Calculated properties

Rb2CuBr3Cl (space group Amm2)
functional: r2SCAN+rVV10
remark: not the ground state
E_form: -1.53 eV per atom

orthorhombic cadmium diphosphide
functional: M06-SX
calculated minimum direct band gap: 2.501 eV
lab value: CdP2 (P43212): band gap 2.02 eV (single crystal, 293 K)

Cs2MgPbCl6 (space group Fm-3m)
functional: r2SCAN50
average volume per atom: 30.2 Å3/atom

Cs5H3F2 (space group C2/m), -1.2% biaxial strain in the (001) plane
functional: r2SCAN
remark: without LO-TO splitting
highest-frequency Γ mode without LO–TO splitting: 680 1/cm

Al2O3 (space group P63/mmc), at 8 GPa
functional: rigid-ion Morse (force field)
average volume per atom: 8.5 Å3/atom
lab value: Al2O3 (R-3c) at ambient pressure: volume 8.47 Å³/atom (300 K, diffraction)

ZrVBr6 (space group P-31m), at 4.5 GPa
functional: HISS
largest atomic spin magnetic moment: 2.564 Bohr magnetons

NaLaSSe (space group R3m)
functional: PBEsol
remark: without LO-TO splitting
highest-frequency Γ mode without LO–TO splitting: 218 1/cm

MgMoN2 (space group P63mc)
functional: PBEsol
remark: doubtful: the gap is so narrow that the bands may be crossed or inverted
calculated bandgap energy: 0.09 eV

gallium arsenide (space group P42/mnm), +2.4% biaxial strain in the (001) plane
functional: evGW0@r2SCAN
calculated bandgap energy: 1.07 eV
lab value: unstrained GaAs (zincblende, F-43m): band gap 1.4 eV

Ga2Al2N3P (space group P3m1), on the lattice of In2Al2N3P
functional: PBEsol
lowest ω_opt(Γ) (< 0 if imaginary): 79.54 1/cm

MoPt8 (space group I4/mmm)
functional: PET-OMat-S (machine-learned potential)
remark: without LO-TO splitting
highest-frequency Γ mode without LO–TO splitting: 177 1/cm

MoNi3 (space group R-3m)
functional: MACE-MPA-0 (machine-learned potential)
lowest ω_opt(Γ) (< 0 if imaginary): 73.71 1/cm

RuIr2CuAl4 (space group P4mm)
functional: LDA
mean density of states in a window of roughly ±0.2 eV centred on EF: 0.237 states/eV per atom

ZrTeSe4 (space group C2/m)
functional: r2SCAN+D3(BJ)
lattice constant a: 13.97 Å
length of lattice vector b: 3.852 Å
lattice parameter c: 6.817 Å
mass density: 5.521 g/cm3
average distance from each atom to its closest neighbor: 2.719 Å
β angle of the conventional unit cell: 118.7 deg

stannite copper manganese tin sulfide (space group I-42m), +0.5% biaxial strain in the (110) plane
functional: PET-OMat-S (machine-learned potential)
strain-induced change in total energy: 0.368 meV atom⁻¹
mean in-plane stress (negative in compression): 0.567 GPa

Mg2SiGeO6 (space group C2/m)
functional: LDA
remark: doubtful: it includes the strain energy of another functional's geometry
E_form: -2.70 eV per atom

SrRhCoAs2 (space group I-4m2)
functional: PBEsol+DMFT
maximum long-time d-shell magnetic moment in the paramagnetic phase: 0.363 Bohr magnetons
largest instantaneous d-shell moment m_inst: 1.477 Bohr magnetons
effective mass enhancement: 1.337

Mg2BeHgZn2Te4S2 (space group P1)
functional: r2SCAN
static dielectric constant ε0: 10.6

Ti3Mo2Si2C7 (space group R3m), -1.5% biaxial strain in the (0001) plane
functional: HSE12
average volume per atom: 11.8 Å3/atom

HfV2C2 (space group Immm)
functional: PBEsol
lowest ω_opt(Γ) (< 0 if imaginary): 157.6 1/cm

Rb2HgSiSe4 (space group I-42m)
functional: HSE06
lowest ω_opt(Γ) (< 0 if imaginary): 37.63 1/cm

MgZnSi (space group F-43m)
functional: PBEsol
E_form: 0.01 eV per atom

In3GaSe2S2 (space group R3m), at 4.5 GPa
functional: rVV10
remark: without LO-TO splitting
highest-frequency Γ mode without LO–TO splitting: 295 1/cm

mercury(II) molybdate (space group C2/c)
functional: r2SCAN+D3(BJ)-ATM
average volume per atom: 13.6 Å3/atom
lab value: volume 13.58 Å³/atom (diffraction)